crystal & space group & case & theory & result & experimental value \\
\hline
tetragonal MgF2 & - & - & HSE06 & calculated minimum vertical band gap 9.471 eV & optical gap 11.8 eV (single crystal) \\
TaMnCoAl & F-43m, cubic & +2.4% equibiaxial strain in (110), other strain components zero & HSE03 & calculated minimum vertical band gap 1.101 eV & - \\
Au2CdSiS2Se2 & Fmm2, orthorhombic & - & HSE06 & calculated minimum vertical band gap 0.886 eV & - \\
Ca2Sn3O8 & C2/m, monoclinic & - & revTPSS & calculated minimum vertical band gap 2.969 eV & - \\
ordered Ga0.4Al0.6As & Cm, monoclinic & - & HSE06 & calculated minimum vertical band gap 2.212 eV & - \\
SbRhF6 & R-3 & - & TPSSh & calculated minimum vertical band gap 2.858 eV & - \\
Y2SnTe4 & Cm, monoclinic & pressure: 1 GPa & TASK & calculated minimum vertical band gap 1.275 eV & - \\
AlAu3O6 & C2/m, monoclinic & -0.5% strain applied along the [010] axis & r2SCAN & calculated minimum vertical band gap 1.372 eV & - \\
Ba3MgTa2O9 & P-3m1, trigonal & pressure: 9 GPa & MS2 & calculated minimum vertical band gap 3.795 eV & - \\
LiBiO3 & R3c, rhombohedral & in the LiNbO3 lattice & HSE06 & calculated minimum vertical band gap 2.292 eV & unstrained LiBiO3 (Pccn): optical gap 1.63 eV (diffuse reflectance) \\
InGa4P2As3 & Imm2, orthorhombic & - & HSE06 & calculated minimum vertical band gap 1.363 eV & - \\
NaSrTiNbO6 & F-43m, cubic & - & mBJ & calculated minimum vertical band gap 2.766 eV & - \\
ZrSiO4 & Pmmm, orthorhombic & - & PBE0 & calculated minimum vertical band gap 3.949 eV & - \\
alpha-CF4 & C2/c & - & PBEsol+D3 & calculated minimum vertical band gap 11.64 eV & - \\
In6Al2P3As5 & R3m, rhombohedral & - & LDA & calculated minimum vertical band gap 0.168 eV & - \\
YLuLa2O6 & P-3m1, trigonal & - & vdW-DF-C09 & calculated minimum vertical band gap 2.140 eV & - \\
Zn2TiO4 & P4_322, tetragonal & - & PBEsol & calculated minimum vertical band gap 2.315 eV & Zn2TiO4 (cubic inverse spinel, Fd-3m): optical gap 3.56 eV (direct Tauc plot, phase assigned within multiphase powder, diffuse reflectance Tauc plot) \\
Pb2HfZrO6 & Fm-3m, cubic & in the Pb2HfTiO6 lattice & HSE06 & calculated minimum vertical band gap 3.476 eV; orientationally averaged effective hole mass (harmonic average) 0.425 m_0 & - \\
C24H16 & P2_1, monoclinic & pressure: 8 GPa & HISS & calculated minimum vertical band gap 0.718 eV; orientationally averaged effective hole mass (harmonic average) 1.021 m_0 & C24H16 (P21): optical gap 2.21 eV (film, UV-vis absorption onset) \\
C20H10N2 & P-1 & at 1.5 GPa & non-SCC DFTB+LJ (tight binding) & calculated minimum vertical band gap 1.519 eV & - \\
MgCd6ZnS8 & P-42m & at 1 GPa & GW (G0W0 from r2SCAN) & calculated minimum vertical band gap 2.689 eV & - \\
C6H5BrN2 & P-1 & at 2 GPa & HSE06+D3 & calculated minimum vertical band gap 3.099 eV & - \\
K4ThSe4 & C2/m, monoclinic & - & HSE06 & calculated minimum vertical band gap 2.722 eV; shear modulus (VRH average) 9.74 GPa; Young's modulus (Voigt–Reuss–Hill average) 24.94 GPa; Poisson's ratio from the Hill-averaged bulk and shear moduli 0.280; polycrystalline longitudinal sound velocity 3.029 km/s; polycrystalline transverse sound velocity 1.675 km/s & - \\
BeSe & P-3m1 & - & B1WC & calculated minimum vertical band gap 5.112 eV & BeSe (zincblende, F-43m): smallest direct gap 5.5 eV (direct gap at zone centre) \\